First-principles data

1. gallium orthoniobate (GaNbO4) in I41/a, tetragonal: r2SCAN magnetic moment per atom 0.00 μB/atom
2. phosphoric anhydride (P4O10) in R3, rhombohedral: GW (G0W0@r2SCAN) computed E_gap 10.01 eV; vs expt.: P4O10 (amorphous): optical gap 8.6 eV (UV absorption edge)
3. A15 Ta3Ge in Pm-3n, no spin: r2SCAN E_form -0.20 eV atom⁻¹
4. V2CuSn intermetallic in P4/nmm, tetragonal: r2SCAN D_calc 7.54 g/cm3, energy relative to competing phases 120 meV/atom, cohesive energy per atom 4.13 eV atom⁻¹, DOS at E_F 0.15 per eV per atom
5. InO5SiTb in C2/c, monoclinic: r2SCAN E_form -2.94 eV atom⁻¹
6. AsSSc(010) slab in Cmcm, orthorhombic: r2SCAN work function 4.18 eV
7. barium nickel zinc phosphide Ba2NiZn2P3 in P63/mmc, hexagonal: r2SCAN bulk modulus 68 GPa
8. manganese aluminum fluoride MnAlF7 in P21/c, monoclinic: r2SCAN+U (remark: the magnetic order is undecided) magnetic moment per atom 0.33 μB/atom
9. molybdenum rhenium oxide Mo3ReO12 in P1, triclinic: r2SCAN+U magnetic moment per atom 0.00 μB/atom
10. Ca3Ag4Si3 in Cm: r2SCAN D_calc 5.21 g/cm3, cohesive energy per atom 3.55 eV atom⁻¹, DOS at E_F 0.217 per eV per atom
11. Fe3Rh4 intermetallic in C2/m, monoclinic, (11-2) surface: r2SCAN work function 4.72 eV
12. Ba2CeNO5Ta in I4mm, tetragonal: HSE06 computed direct gap E_g^dir 3.42 eV, D_calc 7.35 g/cm3, energy relative to competing phases 49 meV/atom
13. lanthanum niobium sulfide La3NbS5 in P21/m, monoclinic: r2SCAN+rVV10 computed E_gap 0.00 eV
14. MgZn3O4 in I-42m: HSE06 computed direct gap E_g^dir 3.08 eV; vs expt.: MgZn3O4 (alloy, P63mc): band gap 3.83 eV (film, optical absorption)
15. YCr2As3 in R-3c: r2SCAN+rVV10 D_calc 5.91 g/cm3, energy relative to competing phases 183 meV/atom, cohesive energy per atom 4.20 eV atom⁻¹, DOS at E_F 0.21 per eV per atom
16. CuAl2PN4 in Pmn21: AFQMC on cohesion (with the RPA's size correction) auxiliary-field QMC cohesive energy E_coh 5.23 eV atom⁻¹, correlation fraction of the cohesive energy (E_coh^corr/E_coh) 42 %